DFT results

At the r2SCAN+rVV10 level, BaY₅Bi₆ (C2/m, #12) shows an average volume per atom of 33 Å^3/atom.
According to r²SCAN, LaMg4Ag (P-62m) has an average volume per atom of 24 Å^3/atom.
According to r2SCAN+rVV10, Rb₂PdCl₃F (Amm2, #38) has an average volume per atom of 27 Å^3/atom.
According to r²SCAN, NaBiS₂ (sodium bismuth sulfide) (R3̄m, #166) has an average volume per atom of 24 Å^3/atom.
Experimentally, MnPdGe (P-62m) has a volume of 15.17 Å³/atom (diffraction). At the r²SCAN level, MnPdGe (P6̄2m, #189) shows an average volume per atom of 15 Å^3/atom.
In experiments on C8H6Br2Cl2CuN4 (P21/c), the volume is 13.50 Å³/atom (130 K, diffraction). At the r2SCAN+rVV10 level, C₈H₆Br₂Cl₂CuN₄ (P2₁/c, #14) shows an average volume per atom of 13 Å^3/atom.
At the r²SCAN level, Li7OsO6 (P1) shows an average volume per atom of 9 Å^3/atom.
According to r²SCAN, CaPd₁₂ (P6/mmm, #191) has an average volume per atom of 16 Å^3/atom.
According to r²SCAN, Hf₈C₄ON₃ (R3̄m, #166) has an average volume per atom of 12 Å^3/atom.
At the r²SCAN level, La₂MgZn₃Ge₄ (P4̄m2, #115) shows an average volume per atom of 21 Å^3/atom.
At the r2SCAN+rVV10 level, BaSrCu₂Sb₂ (P3̄m1, #164) shows an average volume per atom of 27 Å^3/atom.
At the r2SCAN+rVV10 level, KLiRhCl₆ (P312, #149) shows an average volume per atom of 26 Å^3/atom.
According to r2SCAN+rVV10, Cs₂IrOCl₅ (Cmcm, #63) has an average volume per atom of 27 Å^3/atom.
At the r2SCAN+U level, NiGeF₄ (Pmn2₁, #31) shows an average volume per atom of 15 Å^3/atom.
Experiment gives C6H4BrNO2 (P21/c) a volume of 11.79 Å³/atom (150 K, diffraction). According to r2SCAN+rVV10, C6H4BrNO2 (P21/c) has an average volume per atom of 11 Å^3/atom.
According to r2SCAN+rVV10, KLa₂CuSe₄ (Cmcm, #63) has an average volume per atom of 28 Å^3/atom.
According to r²SCAN, VGeSi (P3₂12, #153) has an average volume per atom of 13 Å^3/atom.
At the r²SCAN level, CaAg₇Al₅ (Imm2, #44) shows an average volume per atom of 18 Å^3/atom.
According to r²SCAN, YHfCu₂Sn₂ (P3̄m1, #164) has an average volume per atom of 20 Å^3/atom.
At the r²SCAN level, Sr₂Pt₄ZnAs₃ (P4̄m2, #115) shows an average volume per atom of 20 Å^3/atom.
At the r²SCAN level, VCo₅ (Cmmm, #65) shows an average volume per atom of 11 Å^3/atom.
According to r2SCAN+rVV10, ThTe2Cl2 (C2/m) has an average volume per atom of 32 Å^3/atom.
At the r2SCAN+rVV10 level, AgBIF4 (C2/m) shows an average volume per atom of 16 Å^3/atom.
According to r2SCAN+rVV10, C12H10Br3N2Sb (P-1) has an average volume per atom of 13 Å^3/atom.
According to r²SCAN, Zr5TiZn3 (P63/mcm) has an average volume per atom of 20 Å^3/atom.
At the r²SCAN level, PrNdO₂S (P3m1, #156) shows an average volume per atom of 19 Å^3/atom.
At the r²SCAN level, Y5Pa2O12 (C2/m) shows an average volume per atom of 15 Å^3/atom.
At the r²SCAN level, rhombohedral holmium oxyfluoride shows an average volume per atom of 13 Å^3/atom.
According to r²SCAN, Y₄Cu₃Ag (Pmmm, #47) has an average volume per atom of 22 Å^3/atom.
According to r²SCAN, Sr₃Pd₆Al₂ (Im3̄m, #229) has an average volume per atom of 21 Å^3/atom.
At the r²SCAN level, Ti₆CTe (R3̄m, #166) shows an average volume per atom of 16 Å^3/atom.
At the r²SCAN level, BaCa₄Zn₂ (Cmmm, #65) shows an average volume per atom of 36 Å^3/atom.